DFT results

Crystal	Space group	System	lab value	Functional	Result
rhombohedral double perovskite La₂NiMnO₆	-	transition: Curie	-	PBE+U linear response, mean field	TC^MFA (linear response) 455 K
FeCo3	Immm	transition: Curie	-	r²SCAN linear response, mean field	TC^MFA (linear response) 2813 K
YFe2Co3	P6/mmm	transition: Curie	-	LDA linear response, mean field	TC^MFA (linear response) 1600 K
FeVF₆	R3̄, #148	transition: Curie	-	r²SCAN linear response	TC^MFA (linear response) 298 K; Curie-Weiss temperature from linear response -183 K; width of the magnon spectrum calculated by linear response 87 meV; spin-wave stiffness D from linear response 239 meV Å²
Mn₃Ni₈Cu₂Ga₃	Pmmm, #47	transition: Curie	-	PBE linear response, mean field	TC^MFA (linear response) 523 K
FeOsO₄	P2/c, #13	transition: Curie	-	r²SCAN linear response	TC^MFA (linear response) 1142 K; Curie-Weiss temperature from linear response 1142 K; width of the magnon spectrum calculated by linear response 200 meV; spin-wave stiffness D from linear response 1139 meV Å²
TiMn	Pm3̄m, #221	transition: Curie	-	PBE linear response, mean field	TC^MFA (linear response) 533 K
MnFe2O4	Imma	transition: Curie	MnFe2O4 (spinel, Fd-3m): Curie-Weiss temperature = 580 K (polycrystal, magnetic susceptibility)	r²SCAN+U linear response	TC^MFA (linear response) 913 K; Curie-Weiss temperature from linear response -1028 K; width of the magnon spectrum calculated by linear response 159 meV; spin-wave stiffness D from linear response 523 meV Å²
double perovskite Ca₂CrOsO₆	-	transition: Curie	-	r²SCAN linear response, mean field	TC^MFA (linear response) 541 K
MnCo₃N	Pm3̄m, #221	transition: Curie	-	PBE linear response, mean field	TC^MFA (linear response) 1257 K
D03 Fe₃Ni	-	transition: Curie	-	PBE linear response, mean field	TC^MFA (linear response) 1566 K
Ta₃MnFe₂	P4/mmm, #123	transition: Curie	-	r²SCAN linear response, mean field	TC^MFA (linear response) 525 K
Na2Mn4CdP4	Pmm2	transition: Curie	-	r²SCAN linear response, mean field	TC^MFA (linear response) 1179 K
Co2FeSi	Fm-3m	transition: Curie	-	PBE linear response, mean field	TC^MFA (linear response) 1487 K
NiO	R3m, #160	transition: Curie	NiO (Fm-3m): Curie-Weiss temperature = -1310 K, highest magnon energy = 117 meV (roughly, at 78 K, by inelastic neutron scattering, on a crystal with four domains)	r²SCAN linear response	TC^MFA (linear response) 567 K; Curie-Weiss temperature from linear response -455 K; width of the magnon spectrum calculated by linear response 180 meV
Ca2CoFeO6	P21/c	transition: Curie	-	PBE+U linear response, mean field	TC^MFA (linear response) 553 K
YFe₂Br	P3̄m1, #164	transition: Curie	-	LDA linear response, mean field	TC^MFA (linear response) 914 K
Mn₂Co₅Sb	P4/mmm, #123	transition: Curie	-	PBE linear response, mean field	TC^MFA (linear response) 1399 K
NbV2O6	P42/mnm	transition: Curie	-	PBE linear response, mean field	TC^MFA (linear response) 595 K
NiMn₂FeO₆	P1, #1	transition: Curie	-	r²SCAN linear response, mean field	TC^MFA (linear response) 759 K
Mn₃AsTe₂	R3̄m, #166	transition: Curie	-	r²SCAN linear response, mean field	TC^MFA (linear response) 600 K
Mn₂Co₂RhSb	P3̄m1, #164	transition: Curie	-	r²SCAN linear response, mean field	TC^MFA (linear response) 1334 K
Fe7Pt	Im-3m	transition: Curie	-	r²SCAN linear response, mean field	TC^MFA (linear response) 2320 K
FePd₃	P6₃/mmc, #194	transition: Curie	-	PBE linear response, mean field	TC^MFA (linear response) 645 K